DFT results

With PET-OMat-S (machine-learned potential), we obtain for HfTiRuCo [P4mm] (remark: without LO-TO splitting) a highest phonon wavenumber at q = 0 (without LO–TO splitting) of 289 cm-1.
With PET-OMAD-S+D3(BJ) (machine-learned potential), we obtain for AgCuZnSiS4 [I-4] (remark: without LO-TO splitting) a highest phonon wavenumber at q = 0 (without LO–TO splitting) of 507 cm-1.
With SevenNet-0 (machine-learned potential), we obtain for Pb2MgGeS4 [Pmm2] (remark: without LO-TO splitting) a highest phonon wavenumber at q = 0 (without LO–TO splitting) of 258 cm-1.
With PET-OMat-S (machine-learned potential), we obtain for MnB2SiO6 [R-3] (remark: without LO-TO splitting) a highest phonon wavenumber at q = 0 (without LO–TO splitting) of 1222 cm-1.
Calculations on WTa5Ti2 [P-4m2] with EAM (force field) (remark: without LO-TO splitting) yield a highest phonon wavenumber at q = 0 (without LO–TO splitting) of 225 cm-1.
Calculations on Ru6CoNi3 [P4mm] with SevenNet-l3i5 (machine-learned potential) (remark: without LO-TO splitting) yield a highest phonon wavenumber at q = 0 (without LO–TO splitting) of 282 cm-1.
With vdW-DF-cx, we obtain for Pt5Zn [P4/mmm] (remark: without LO-TO splitting) a highest phonon wavenumber at q = 0 (without LO–TO splitting) of 213 cm-1.
With SevenNet-l3i5 (machine-learned potential), we obtain for InHfZr2N4 [P2/m] (remark: without LO-TO splitting) a highest phonon wavenumber at q = 0 (without LO–TO splitting) of 451 cm-1.
With r2SCAN, we obtain for hcp Ru ((0001) biaxial strain, ε = -1.6%) (remark: without LO-TO splitting) a highest phonon wavenumber at q = 0 (without LO–TO splitting) of 255 cm-1.
Measurements on CaC2 (I4/mmm) find a highest zone-centre phonon of 1864 cm⁻¹ (powder, Raman at room temperature). Calculations on CaC2 [P-1] with PET-OMAD-S (machine-learned potential) (remark: without LO-TO splitting) yield a highest phonon wavenumber at q = 0 (without LO–TO splitting) of 1858 cm-1.
Calculations on Os4Pd5 [I4/mmm] with PET-OMat-S (machine-learned potential) (remark: without LO-TO splitting) yield a highest phonon wavenumber at q = 0 (without LO–TO splitting) of 221 cm-1.
With PET-OMAD-S (machine-learned potential), we obtain for Pb4Ga4GeS12 [P-421c] (+3.6% biaxial strain in the (001) plane, other dimensions held) (remark: without LO-TO splitting) a highest phonon wavenumber at q = 0 (without LO–TO splitting) of 373 cm-1.
With SevenNet-l3i5 (machine-learned potential), we obtain for Pb2RuTaO6 [P4/mmm] (remark: without LO-TO splitting) a highest phonon wavenumber at q = 0 (without LO–TO splitting) of 711 cm-1.
Calculations on Cr4AuGeC2 [P-6m2] with SevenNet-0 (machine-learned potential) (remark: without LO-TO splitting) yield a highest phonon wavenumber at q = 0 (without LO–TO splitting) of 590 cm-1.
Calculations on KInI3 [R-3] with PBEsol (remark: without LO-TO splitting) yield a highest phonon wavenumber at q = 0 (without LO–TO splitting) of 121 cm-1.
With MACE-MPA-0 (machine-learned potential), we obtain for TiAgGa [P63/mmc] (remark: without LO-TO splitting) a highest phonon wavenumber at q = 0 (without LO–TO splitting) of 223 cm-1.
Calculations on SrPdCuAsSb [P4/nmm] with MACE-MPA-0 (machine-learned potential) (remark: without LO-TO splitting) yield a highest phonon wavenumber at q = 0 (without LO–TO splitting) of 161 cm-1.
Calculations on Ru4CuPt3Al8 [I4/mmm] with PET-OMat-S (machine-learned potential) (remark: without LO-TO splitting) yield a highest phonon wavenumber at q = 0 (without LO–TO splitting) of 402 cm-1.
With PBEsol, we obtain for Pb3Hg2S5 [I4/mmm] (remark: without LO-TO splitting) a highest phonon wavenumber at q = 0 (without LO–TO splitting) of 287 cm-1.
Calculations on C12H12S4 [P21/c] (at 2 GPa) with r2SCAN+D3(BJ) (remark: without LO-TO splitting) yield a highest phonon wavenumber at q = 0 (without LO–TO splitting) of 3131 cm-1.
With PBEsol, we obtain for Sr4CuAuAs2 [P4/mmm] (remark: without LO-TO splitting) a highest phonon wavenumber at q = 0 (without LO–TO splitting) of 158 cm-1.
With PET-OMat-S (machine-learned potential), we obtain for BaZrP2 [P4/nmm] (remark: without LO-TO splitting) a highest phonon wavenumber at q = 0 (without LO–TO splitting) of 402 cm-1.
With PET-MAD-S 1.6 (machine-learned potential), we obtain for Mg2ZnSe2Te [Cmc21] (remark: without LO-TO splitting) a highest phonon wavenumber at q = 0 (without LO–TO splitting) of 293 cm-1.
With r2SCAN, we obtain for Cu2HgSiSTe3 [Cm] (remark: without LO-TO splitting) a highest phonon wavenumber at q = 0 (without LO–TO splitting) of 452 cm-1.
With optB86b-vdW, we obtain for Ni2Si [Fm-3m] (on the lattice of Pd2Si) (remark: without LO-TO splitting) a highest phonon wavenumber at q = 0 (without LO–TO splitting) of 253 cm-1.
Calculations on SrCa4MgSe6 [C2/m] with SevenNet-0+D3(BJ) (machine-learned potential) (remark: without LO-TO splitting) yield a highest phonon wavenumber at q = 0 (without LO–TO splitting) of 227 cm-1.
With PET-MAD-S 1.6 (machine-learned potential), we obtain for CsZnP [P-6m2] (remark: without LO-TO splitting) a highest phonon wavenumber at q = 0 (without LO–TO splitting) of 304 cm-1.
With HSE06, we obtain for Ta4Nb5 [P-3m1] (remark: without LO-TO splitting) a highest phonon wavenumber at q = 0 (without LO–TO splitting) of 199 cm-1.
With PBEsol, we obtain for MgIr2Pb2 [Pmmn] (remark: without LO-TO splitting) a highest phonon wavenumber at q = 0 (without LO–TO splitting) of 278 cm-1.
With PBEsol, we obtain for Mn4Pd8MgZnBi2 [C2/m] (remark: without LO-TO splitting) a highest phonon wavenumber at q = 0 (without LO–TO splitting) of 302 cm-1.
With PET-MAD-S 1.6 (machine-learned potential), we obtain for In3Bi6SbAs2 [C2/m] (remark: without LO-TO splitting) a highest phonon wavenumber at q = 0 (without LO–TO splitting) of 128 cm-1.
With SevenNet-l3i5 (machine-learned potential), we obtain for BaCaRuBO6 [F-43m] (remark: not the ground state; without LO-TO splitting) a highest phonon wavenumber at q = 0 (without LO–TO splitting) of 649 cm-1.